First-principles data

Crystal, Symmetry, System, Method, Remark, Result, measured
CdHgSn₂Se₂, #51, 2/2 superlattice, SCAN, doubtful, index of refraction at 589 nm 4.013, -
PtAuAg2, R-3m, 2 + 2 superlattice, DFT (PBEsol), -, average DOS within approximately ±0.4 eV of the Fermi level 0.342 states/eV per atom, -
MoAs (molybdenum monoarsenide), #109, -, DFT (r2SCAN), -, average DOS within approximately ±0.4 eV of the Fermi level 0.623 states/eV per atom; Hill shear modulus 96.03 GPa; Hill Young's modulus E_H 247.8 GPa; single-crystal elastic constant C11 326.9 GPa; single-crystal elastic constant C12 156.3 GPa; single-crystal elastic constant C13 139.4 GPa, -
In2GaAlAs4, Cm, -, DFT (r2SCAN), -, crystal density 5.080 g/cm^3; mean NN distance 2.500 Å; cell parameter a 13.85 Å; unit-cell edge length b 4.166 Å; lattice parameter c 7.207 Å; angle β between the conventional lattice vectors a and c 100.0 deg, -
Zn4S2SeTe, P-4m2, -, DFT (PBEsol), doubtful, reciprocal of the direction-averaged inverse hole effective mass 0.268 m0, -
cubic Laves phase LaOs₂, -, -, PET-MAD-S 1.6 (machine-learned potential), -, volume per atom 19 Å^3/atom, volume = 19.29 Å³/atom (diffraction)
CaRhO, P42/mmc, -, PBEsol+DMFT, -, calculated VBM–CBM gap 0.0 eV, -
YCoFeSi2, I-4m2, -, DFT (r2SCAN), -, volume per atom 15 Å^3/atom, -
Mg₂C (dimagnesium carbide), #225, -, B3LYP, -, calculated VBM–CBM gap 2.1 eV, -
AlGaTe₃, #44, 1/1 superlattice, WC, -, m_e* 0.30 m0, -
BSe, -, sheet, N12-SX, -, EA 2.4 eV, -
V₂Co₃Rh₃, #166, 1/1 superlattice, DFT (PBEsol), -, average DOS within approximately ±0.4 eV of the Fermi level 0.921 states/eV per atom, -
YErPd2As2P2, P4mm, 1 + 1 superlattice, hybrid DFT (HSE06), -, largest local magnetic moment (spin contribution) 2.979 μ_B, -
tetragonal dimolybdenum boride, #140, -, rMGGAC, -, average DOS within approximately ±0.4 eV of the Fermi level 0.597 states/eV per atom, -
InGaAs2, P3m1, 1 + 1 superlattice, DFT (LDA), -, incompressibility 66 GPa, -
WRh₂Ni, #38, -, AM05, "doubtful: the average over energy may be far from the value at the Fermi level itself, and can even change the other way", average DOS within approximately ±0.4 eV of the Fermi level 0.744 states/eV per atom, -